Simulation summary

K2SrGeCl6 (R3); r2SCAN (remark: without LO-TO splitting); highest-frequency Γ mode without LO–TO splitting: 244 cm-1
ZnRh2Ga (Fm-3m); N12; lowest zone-center optical phonon frequency (negative if imaginary): 175.9 cm-1
CuAg2Al (I4/mmm); TM; calculated band gap: 0.0 eV
Ta4C2Se2TeS (Cm); BEEF-vdW; formation energy per atom: -0.8 eV per atom
CsNaTe (P4/nmm); PBEsol; atomic volume: 39 Å³ per atom
Ti2CoNi3Al6 (I4mm); LDA (remark: doubtful: it includes the strain energy of another functional's geometry); formation energy per atom: -0.6 eV per atom
3R-molybdenum(IV) telluride, (0001)-plane biaxial strain: -1.5%; r²SCAN+rVV10; energy relative to the unstrained structure: 5.870 meV per atom; mean biaxial stress (tension positive): -2.373 GPa
PtCu2Al3 (Cmmm); SCAN+rVV10; formation energy per atom: -0.6 eV per atom
Sc2Co3Al (R-3m); PET-OMat-S (machine-learned potential); atomic volume: 14 Å³ per atom
CoNi5 (Cmmm); PET-OMat-S (machine-learned potential); polycrystalline shear modulus in the Voigt-Reuss-Hill approximation: 97.13 GPa; E_Hill: 250.2 GPa; Poisson's ratio (Voigt–Reuss–Hill average): 0.288; longitudinal wave speed c_L in a polycrystal: 6.004 km s⁻¹; speed of sound (shear waves, polycrystal): 3.276 km s⁻¹; θ_D^el: 492.5 K
Nb2Ga (I4/mmm); r2SCAN; calculated band gap: 0.0 eV
AgAl2AsSe2 (I-4m2); PET-OMAD-S (machine-learned potential); formation energy per atom: -0.5 eV per atom
montroydite (HgO) (Pnma); HSE06+D3; atomic volume: 17 Å³ per atom; vs lab value: volume = 16.07 Å³/atom (diffraction)
RbK2InCl4 (P2/m), +0.75% biaxial strain in the (001) plane; LDA; calculated band gap: 3.3 eV
TlYTe2 (R3m); vdW-DF3-opt1; m_e*: 0.40 m_0
PtNi3Al4 (Cmmm); r2SCAN; bulk resistivity at room temperature: 10 uOhm cm
MgPdTe (F-43m); r2SCAN; electronic DOS in a window of about ±0.2 eV centered on the Fermi energy: 0.047 states/eV per atom
CoPdNi4 (Cmmm), +2.25% biaxial (001) strain at constant perpendicular cell length; PBEsol (remark: without LO-TO splitting); highest-frequency Γ mode without LO–TO splitting: 252 cm-1
CsSiS3 (P-1), +1.5% axial strain along [100] at fixed cross-section; PET-OMat-S (machine-learned potential); energy relative to the unstrained structure: 1.629 meV per atom; longitudinal stress in uniaxial tension (+) or compression (−): 1.159 GPa
Ca2LaNbO6 (I4/m); MACE-MPA-0 (machine-learned potential); lowest zone-center optical phonon frequency (negative if imaginary): -192.1 cm-1
Li2HgTe2 (I4/mmm); evGW0@r²SCAN; calculated band gap: 1.7 eV
Y2AsN (P4/mmm); PBEsol; lowest zone-center optical phonon frequency (negative if imaginary): -174.9 cm-1
In2AlN2P (P3m1); r²SCAN+SOC; formation energy per atom: -0.3 eV per atom
SrVF6 (R-3m); revTPSS; total magnetic moment per atom: 0.1 Bohr magnetons per atom